First-principles data

PBEsol+D3(BJ)+SOC gives SrAc2S2H4 in I4/mmm an atomic volume of 17 Å^3/atom. hybrid DFT (HSE06) gives SrCaCdAsSb in Cmc21 (uniaxial strain ε = +2% along [100]) an atomic volume of 30 Å^3/atom. optB88-vdW predicts that TiWNiAl in F-43m has a D(E) averaged from about 0.2 eV below to about 0.2 eV above EF of 1.286 states/eV per atom, a ⟨vF⟩ of 2.119 10⁵ m/s, a G_VRH of 41.61 GPa, an E_Hill of 115.4 GPa, a C11 of 208.8 GPa and a C12 of 148.9 GPa. DFT (PBEsol) predicts that CoCuAl in P4/nmm has a D(E) averaged from about 0.2 eV below to about 0.2 eV above EF of 0.721 states/eV per atom, a spin polarization P close to the Fermi level of -54.08 %, a G_VRH of 71.14 GPa, an E_Hill of 186.7 GPa, a C11 of 199.4 GPa and a C12 of 153.9 GPa. DFT (PBEsol) gives ordered Cs0.5K0.5InO in Cm (+2.4% shear deformation between [001] and [010]) (remark: without LO-TO splitting) a highest phonon wavenumber at q = 0 (without LO–TO splitting) of 378 cm^-1. mBEEF predicts that BaLa3Pd in Pm-3m has a formation energy of -0.2 eV/atom. hybrid DFT (HSE06) predicts that MnGa in P213 (at 5 GPa) has a total magnetic moment per atom of 1.8 μ_B/atom. MS1 predicts that TiSi2-type RuAl2 has a calculated bandgap energy of 0.2 eV. When it is measured, the band gap is 0.3 eV (polycrystal, 95% dense, Arrhenius fit of resistivity above 500 K).